First-principles data

GeHf4N2P [P-6m2] by PET-MAD-S 1.6 (machine-learned potential) → volume 14.9 Å³ per atom
Ru3Ti2Zr [P4/mmm] by DFT (r2SCAN) → volume 15.4 Å³ per atom
CdZn3Se3Te [R3m] by DFT (r2SCAN) → volume 25.5 Å³ per atom
As4HfNi2Pd2TiZr [Pm] by SG4 → volume 16.1 Å³ per atom
AgZn2Zr [Fm-3m] by PET-OMat-S (machine-learned potential) → volume 17.0 Å³ per atom
Ge2SiY6Zn3 [C2/m] by r2SCAN+D3(BJ) → volume 21.8 Å³ per atom
Pt5PdCo2Ni4 [Imm2] by EAM (force field) → volume 12.7 Å³ per atom
N3YZr2 [I4/mmm] by SevenNet-l3i5 (machine-learned potential) → volume 13.0 Å³ per atom
Cl4NaOTa [C2/m] by r2SCAN+D3(BJ) → volume 22.2 Å³ per atom
Cd3PbSe4 [I-42m] by MACE-MPA-0 (machine-learned potential) → volume 32.9 Å³ per atom
ErH3O3 [P6_3/m] by MACE-MPA-0 (machine-learned potential) (remark: not the ground state) → volume 8.4 Å³ per atom [measured: volume = 8.50 Å³/atom (diffraction)]
Ag2Au3BiIn2 [Fmmm] by PET-OMat-S (machine-learned potential) → volume 21.1 Å³ per atom
BiSb3Te6 [Imm2] by PET-OMAD-S (machine-learned potential) → volume 31.1 Å³ per atom
Al2Mo2TaW3 [Pmm2] by PET-OMAD-S (machine-learned potential) → volume 15.4 Å³ per atom
CuAuBi2Te6 [Cm] by DFT (r2SCAN) → volume 33.5 Å³ per atom
C4HfTa4 [I4/m] by PET-OMAD-S (machine-learned potential) → volume 12.3 Å³ per atom
Sr2Ca2SiGe [Imma] by DFT (r2SCAN) → volume 31.5 Å³ per atom
Mg6Sc5Zr3 [Amm2] by PET-MAD-S 1.6 (machine-learned potential) → volume 23.5 Å³ per atom
rock-salt barium oxide by TM → volume 21.1 Å³ per atom
Cu2MoWO7 [P-1] by PET-MAD-S 1.6 (machine-learned potential) → volume 12.1 Å³ per atom
Mo2Nb2V3 [R-3m] by DFT (r2SCAN) → volume 15.3 Å³ per atom
Bi2IrSc4 [I4/mcm] by DFT (r2SCAN) → volume 24.5 Å³ per atom
C3MoTa2Zr [Cm] by DFT (r2SCAN) → volume 12.5 Å³ per atom
Mg2LaZn4 [I4/mmm] by optB88-vdW → volume 19.1 Å³ per atom
Bi4NiPt3Ti3 [Cm] by SevenNet-0+D3(BJ) (machine-learned potential) → volume 21.7 Å³ per atom
strontium metaniobate (SrNb2O6) [P-31m] by DFT-PBEsol → volume 14.2 Å³ per atom [measured: SrNb2O6 (P21/c): volume = 13.18 Å³/atom (diffraction)]
NbSnTaTe6 [Cm] by r2SCAN+rVV10 → volume 29.1 Å³ per atom
PuRuB4 [Cmmm] by PET-OMat-S (machine-learned potential) (remark: not the ground state) → volume 10.2 Å³ per atom
Cr3Fe16MoRh4 [P-43m] by DFT-PBEsol (remark: doubtful) → volume 11.6 Å³ per atom
Ba3O9Sc4 [R-3m] by DFT-PBEsol → volume 14.2 Å³ per atom
F5MnRb2 [P4/mmm] by CHGNet 0.3.0 (machine-learned potential) (remark: not the ground state) → volume 20.1 Å³ per atom
Ba3FeO8Ru [R3m] by CHGNet 0.3.0 (machine-learned potential) → volume 17.2 Å³ per atom